First-principles data

Crystal, Symmetry, System, Theory, Remark, top zone-centre optical mode [cm^-1], lab value
InGa3Se2S2, P3m1, "+3% uniaxial strain along [1-100], other dimensions held", MACE-MPA-0+D3(BJ) (machine-learned potential), without LO-TO splitting, 301, -
CdZnSeTe, P3m1, +0.8% uniaxial strain along [11-20], PET-OMAD-S (machine-learned potential), without LO-TO splitting, 183, -
tetragonal Bi2Pd, -, under biaxial strain of -1.2% in the (001) plane, DFT-LDA, without LO-TO splitting, 117, -
ZnIn2Se4, I-4, +1% biaxial strain in the (001) plane, GGA-PBEsol, without LO-TO splitting, 212, -
cubic Al3Sn, "Pm-3n, no. 223", -, GGA-PBEsol, without LO-TO splitting, 340, -
rhombohedral Te3MoO12, "R-3, no. 148", -, PET-OMAD-S (machine-learned potential), without LO-TO splitting, 885, -
monoclinic In4Ga2NAs5, "C2, no. 5", -, PET-OMat-S (machine-learned potential), without LO-TO splitting, 430, -
wurtzite mercury sulfide, -, -2.4% [11-20] uniaxial strain, PET-MAD-S 1.6 (machine-learned potential), without LO-TO splitting, 284, "unstrained HgS (cinnabar, P3121): highest zone-centre phonon = 347.6 cm⁻¹ (powder, Raman spectroscopy)"
body-centered tetragonal zinc oxide, -, -, revPBE+D3(BJ), without LO-TO splitting, 564, "ZnO (P63mc): highest zone-centre phonon = 551.7 cm⁻¹ (single crystal, 10 K, inelastic neutron scattering)"
cubic Li2AuGa, "F-43m, no. 216", pressurized to 10 GPa, r²SCAN, without LO-TO splitting, 453, -
Hf2ZrTi2N5, Imm2, -, PET-OMAD-S (machine-learned potential), without LO-TO splitting, 575, -
half-Heusler yttrium platinum bismuthide, -, +0.8% [001] uniaxial strain, PW91, without LO-TO splitting, 154, -
tetragonal Si3C, "P-4m2, no. 115", under biaxial strain of +3.6% in the (001) plane, r²SCAN, without LO-TO splitting, 591, -
orthorhombic Ti2GaAl, "Pmmm, no. 47", -, GGA-PBE, without LO-TO splitting, 309, -
monoclinic TaNbSb2O10, "Pm, no. 6", -, PET-OMat-S+D3(BJ) (machine-learned potential), without LO-TO splitting, 955, -
tetragonal hafnium silicate, "P-4m2, no. 115", lattice parameters set to HfTiO4 values, GGA-PBE, without LO-TO splitting, 691, "unstrained HfSiO4 (I41/amd): highest zone-centre phonon = 1022 cm⁻¹ (powder, Raman spectroscopy)"
trigonal Na2LiF3, "P-3m1, no. 164", under biaxial strain of +2% in the (0001) plane, PBEsol+D3(BJ), without LO-TO splitting, 522, -
Cu3VSe4, P-43m, -, WC, without LO-TO splitting, 343, "Cu3VSe4 (P-43m): highest zone-centre phonon = 345.8 cm⁻¹ (nanostructure, Raman at 633 nm)"
orthorhombic TaMoSn2S8, "Pmm2, no. 25", -, rev-vdW-DF2, doubtful: it relaxed to a cell whose proportions differ from the given one's by over 8%; without LO-TO splitting, 368, -
rhombohedral Cd2PI, "R3m, no. 160", under biaxial strain of +0.75% in the (0001) plane, PET-OMat-S+D3(BJ) (machine-learned potential), without LO-TO splitting, 300, -
diamond (carbon), -, under biaxial strain of -1% in the (001) plane, GGA-PBEsol, without LO-TO splitting, 1331, "unstrained C (diamond, Fd-3m): highest zone-centre phonon = 1332 cm⁻¹ (single crystal, T2g, Raman)"
tetragonal In4P3As, "I-42m, no. 121", -, GGA-PBEsol, without LO-TO splitting, 325, -
ZrSnS4, -, "2D form, uniaxially strained in-plane by +1.5%, normal to a shortest lattice vector", PET-MAD-S 1.6+D3(BJ) (machine-learned potential), without LO-TO splitting, 351, -
ZnGeNAs, P3m1, -, GGA-PBE, without LO-TO splitting, 471, -